We ran r2SCAN+U+rVV10 on V6O5F19 in Cm and found that its shear modulus G is 25 GPa and its Young's modulus is 59 GPa.
We ran r2SCAN on Al(IO3)3 (aluminum iodate) in P63 and found that its shear modulus G is 24 GPa and its Young's modulus is 61 GPa.
We ran r2SCAN on orthorhombic lutetium nickelate and found that its shear modulus G is 93 GPa and its Young's modulus is 243 GPa.
When ordered SrSe0.25S0.75 in C2/m is calculated with r2SCAN, the shear modulus G is 34 GPa and the Young's modulus is 82 GPa.
We ran r2SCAN on AlGaMn in P4/nmm and found that its shear modulus G is 53 GPa and its Young's modulus is 137 GPa.
We ran r2SCAN+rVV10 on tiemannite (mercury selenide) and found that its shear modulus G is 13 GPa and its Young's modulus is 35 GPa. As measured, it has a shear modulus of 14.8 GPa (isotropic average of measured elastic constants).
When Li2SrSiO4 (lithium strontium orthosilicate) in I-42m is calculated with r2SCAN, the shear modulus G is 56.3 GPa and the Young's modulus is 142 GPa.
We ran r2SCAN+U on Ni5O8 in R-3m and found that its shear modulus G is 75 GPa and its Young's modulus is 189 GPa.